1. chalcopyrite AlAgS₂: DFT (PBEsol) formation energy -0.76 eV/atom
2. barium indium selenide (Ba₂In₂Se₅) (Pbca), r2SCAN+rVV10 optimized structure: PBE0 computed direct gap Eg^dir 3.02 eV
3. intermetallic HfRh₃ (Pm3̄m): LAK longitudinal velocity of sound 5.24 km/s, shear-wave speed 2.92 km/s, characteristic Debye temperature Θ 384 K; vs lab value: Debye temperature 400 K (Cu3Au type, calorimetric, annealed 3 h at 1700 °C, low-temperature specific heat)
4. Heusler InTiNi₂: optB86b-vdW Ni spin magnetic moment ms 0.00 Bohr magnetons, Ti spin magnetic moment ms 0.00 Bohr magnetons
5. zircon-type VLuO₄ (I4₁/amd): r2SCAN, harmonic (remark: without LO-TO splitting) maximum zone-center phonon frequency (no LO-TO splitting) 922 cm-1; vs lab value: highest zone-centre phonon 901 cm⁻¹ (Raman)
6. C15 Mo₂Hf: PBE0 formation energy -0.15 eV/atom; vs lab value: formation enthalpy -19.2 kJ/mol (powder, high-temperature direct synthesis calorimetry)
7. wolframite NbInO₄: MS2 bulk modulus 176 GPa; vs lab value: bulk modulus 179 GPa (wolframite)
8. bcc W: PBE+D3 lattice constant a 3.159 Å; vs lab value: a = 3.158 Å (bcc, 293 K)
9. bcc Fe (Im-3m): RPBE longitudinal velocity of sound 5.81 km/s, shear-wave speed 3.02 km/s, characteristic Debye temperature Θ 442 K; vs lab value: longitudinal speed of sound 5.85 km/s (plate (bulk) velocity), transverse speed of sound 3240 m/s, or 3.24 km/s (298 K, Armco iron), Debye temperature 470 K (α)
10. Hg₃AsS₄Cl (P6₃mc), geometry optimized with r2SCAN: QSGW computed band gap 3.03 eV; vs lab value: optical gap 2.41 eV (taken as an indirect gap, at room temperature, from a Tauc plot of absorption, on a single crystal)
11. CsCl-type RhHf: OFR2 net spin moment 0.00 Bohr magnetons per atom
12. BiCuOSe (P4/nmm): r2SCAN0 computed direct gap Eg^dir 2.15 eV
13. ZrGeTe₄ (Cmc2₁): r2SCAN meta-GGA mean atomic volume 31.4 Å³ per atom; vs lab value: volume 29.04 Å³/atom (150 K, diffraction)
14. L12 Al₃Sc: rev-vdW-DF2 lattice constant a 4.091 Å; vs lab value: a = 4.1 Å (Cu3Au type)
15. MnSiO3 (P21/c): r2SCAN meta-GGA elastic modulus C33 159 GPa, elastic modulus C44 55.3 GPa, elastic modulus C66 53.4 GPa
16. thallium niobium sulfide (Tl₄Nb₂S₁₁) (P1̄), r2SCAN+rVV10 optimized structure: G0W0@HSE06 computed direct gap Eg^dir 2.29 eV
17. epsilon-Cu3Sn (Cmcm): DFT (PBEsol) lattice constant a 5.447 Å, b lattice parameter 47.765 Å, length of lattice vector c 4.250 Å; vs lab value: a = 5.519, b = 47.768, c = 4.332 Å (293 K, diffraction, on the paper's own axes)
18. SnGeS₃ (P2₁/c): revPBE+D3 lattice constant a 7.066 Å, b lattice parameter 9.841 Å, length of lattice vector c 6.866 Å, β 105.15 °; vs lab value: b = 10.22, c = 6.873 Å (on the paper's own axes)
19. L12 Rh₃Th: DFT (PBEsol) net spin moment 0.00 Bohr magnetons per atom
20. europium cadmium phosphide (EuCd₂P₂) (P3̄m1): DFT (PBE) formation energy -0.63 eV/atom
21. B1 LiCl: DFT (PBE) formation energy -1.84 eV/atom; vs lab value: formation enthalpy -408.4 kJ/mol (cubic, 298 K)
22. rock-salt YN (Fm-3m): HSE06 hybrid DFT computed direct gap Eg^dir 1.54 eV; vs lab value: smallest direct gap 1.45 eV (powder, optical absorption edge)
23. CdCl2-type NiI₂: LAK formation energy -0.41 eV/atom; vs lab value: formation enthalpy -86 kJ/mol (hexagonal)
24. inverse spinel In₂MgS₄ (Imma), geometry optimized with r2SCAN: evGW0 computed band gap 2.39 eV